As1 Ga3 P1 Sb1 (space group Imm2) was studied in PBE+D3, where its E_form equals -0.28 eV atom⁻¹.

Ga4 S3 Se1 (space group P3m1) was studied in PBE+D3(BJ), where its lattice parameter along the a axis equals 3.632 Å, its c-axis length equals 15.52 Å, its ρ equals 4.253 g/cm³ and its mean nearest-neighbor separation equals 2.375 Å.

Experiment gives unstrained Ag3Sn (Pmmn) a band gap of 0 eV (a metal, no gap). ε-Ag3Sn (space group Pmmn) (+2.4% biaxial strain in the (001) plane) was studied in LAK, where its calculated VBM–CBM gap equals 0.00 eV.

Within PET-OMAD-S+D3(BJ) (machine-learned potential), In8 S2 Se3 Te3 (space group P3m1) is found to have an average volume per atom of 28.7 Å^3/atom.

Within DFT (PBEsol), Ge5 N8 Si1 (space group F-43m) (-2% (001) biaxial strain) is found to have a ρ of 6.317 g/cm³, a mean nearest-neighbor separation of 1.864 Å, a shortest N–X distance (X in the first shell) of 1.799 Å, a longest N–X distance (X = first-shell neighbor) of 2.033 Å and an ε_⊥ (normal to the (001) plane) of 1.662 %.

Ruddlesden–Popper Sr3Ru2O7 (space group I4/mmm) (-3.6% [001] uniaxial strain) was studied in DFT (PBEsol), where its avg. transverse strain ε_T equals 1.090 %.

Within PBEsol+SOC, Au1 Bi1 Li2 (space group F-43m) (under 7.5 GPa) (remark: doubtful: the k-mesh, or the interpolation on it, may be too coarse) is found to have an electronic density of states near the Fermi level (within about 0.2 eV) of 0.083 states/eV per atom.

Within DFT (PBE), zinc-blende GaBi is found to have an average volume per atom of 33.6 Å^3/atom.

When Al (Fm-3m) is measured, the volume is 16.60 Å³/atom (diffraction). Al was studied in DFT (PBE), where its average volume per atom equals 16.5 Å^3/atom.

Within PBE+D3, Cd2 S3 Sr1 (space group Cmmm) is found to have an E_form of -0.95 eV atom⁻¹.

Hg4 S5 Zn1 (space group R3m) was studied in PET-MAD-S 1.6 (machine-learned potential) (remark: without LO-TO splitting), where its maximum zone-center phonon frequency (no LO-TO splitting) equals 317 1/cm.

B1 N5 Sc4 (space group R-3m) was studied in MACE-MPA-0 (machine-learned potential), where its lowest optical phonon frequency at Γ (imaginary shown as negative) equals -514.8 1/cm.

Within EAM (force field), Co1 Fe2 Pt1 (space group Pmmm) is found to have an average volume per atom of 11.9 Å^3/atom.

O3 Sn1 Zn1 (space group R3m) (-1.2% (0001) biaxial strain) was studied in rev-vdW-DF2, where its ε_⊥ (normal to the (0001) plane) equals 2.224 %.

Within DFT (PBEsol), In1 N2 Sc1 (space group R-3m) (under 4 GPa) (remark: without LO-TO splitting) is found to have a maximum zone-center phonon frequency (no LO-TO splitting) of 596 1/cm.

Within DFT (LDA), Al8 Mn4 Zr1 (space group I4/mmm) (under 8 GPa) is found to have an electronic density of states near the Fermi level (within about 0.4 eV) of 0.588 states/eV per atom.

Al2 B1 N3 (space group P3m1) (under 8 GPa) was studied in DFT (PBE) (remark: doubtful), where its electron effective mass equals 0.56 m_e.

Within DFT (PBE), Nb1 Re2 Zr1 (space group C2/m) is found to have an electronic density of states near the Fermi level (within about 0.2 eV) of 0.565 states/eV per atom and a mean carrier speed at the Fermi energy of 6.023 10⁵ m/s.

Within PET-OMAD-S (machine-learned potential), C1 N2 Nb3 (space group C2/m) (-2.25% (001) biaxial strain) is found to have an average volume per atom of 10.5 Å^3/atom.

AgTaO3 (space group R-3c) was studied in HSE06@PBE, where its calculated VBM–CBM gap equals 3.76 eV.

K2 Se3 (space group Cmc2_1) (-3% (010) biaxial strain) was studied in DFT (r2SCAN), where its directionally averaged hole effective mass (harmonic mean) equals 1.469 m_e, its energy difference ΔE with respect to the unstrained lattice equals 6.344 meV per atom and its average in-plane stress (tensile positive) equals -1.118 GPa.

Within Stillinger-Weber (force field), Cd1 Se3 Zn2 (space group P6_3mc) is found to have an average volume per atom of 24.3 Å^3/atom.

Within DFT (PBE), Hf1 Si2 (space group P6_422) is found to have an electronic density of states near the Fermi level (within about 0.2 eV) of 0.358 states/eV per atom, a G_VRH of 104.3 GPa, a Hill-averaged Young's modulus of 250.1 GPa, a stiffness matrix element C11 of 286.5 GPa, a stiffness matrix element C12 of 61.07 GPa and a stiffness matrix element C13 of 46.42 GPa.

Ge2 O8 Pb1 Si1 (space group Cmm2) (keeping the WGe2SiO8 lattice) was studied in DFT (PBEsol), where its mean nearest-neighbor separation equals 1.837 Å and its average Pb-site bond length (6 nearest neighbors) equals 2.085 Å.

C3 Ge2 Si4 Sn1 (space group P3m1) was studied in PET-MAD-S 1.6 (machine-learned potential), where its lowest optical phonon frequency at Γ (imaginary shown as negative) equals 55.10 1/cm.

MoTaS2Se2 (space group P-6m2) (on the lattice of MoReS2Se2) was studied in DFT (PBE), where its electronic density of states near the Fermi level (within about 0.2 eV) equals 0.679 states/eV per atom.

Ti2V2Si3Ge (space group Pmmm) was studied in PET-OMat-S (machine-learned potential), where its G_VRH equals 49.43 GPa, its Hill-averaged Young's modulus equals 132.8 GPa, its Poisson's ratio (Voigt–Reuss–Hill average) equals 0.344, its longitudinal sound velocity v_l (polycrystalline) equals 6.332 km/s, its v_t (polycrystal) equals 3.090 km/s and its Debye temperature (elastic) equals 426.6 K.

Al1 In1 O3 (space group Pm-3m) was studied in DFT (PBE), where its E_form equals -1.80 eV atom⁻¹.

Within PET-MAD-S 1.6 (machine-learned potential), As3 In7 P4 (space group Cm) (remark: without LO-TO splitting) is found to have a maximum zone-center phonon frequency (no LO-TO splitting) of 323 1/cm.

TaNbN2 (space group Imm2) was studied in LAK, where its average volume per atom equals 11.3 Å^3/atom.

F2 Mn1 O3 W1 (space group Cmcm) was studied in PBE+U, where its net magnetization equals 0.00 Bohr magnetons per atom.

In experiments on unstrained SrSnO3 (Pnma), the volume is 13.13 Å³/atom (diffraction). Within PET-MAD-S 1.6+D3(BJ) (machine-learned potential), cubic SrSnO3 (space group Pm-3m) (+1% [001] uniaxial strain) is found to have an average volume per atom of 13.4 Å^3/atom.